Computed values

Q: What does B3LYP give for C15 Laves phase TaV2?
A: The volume is 15.1 Å³/atom.
When TaV2 (Fd-3m) is measured, the volume is 15.29 Å³/atom (diffraction).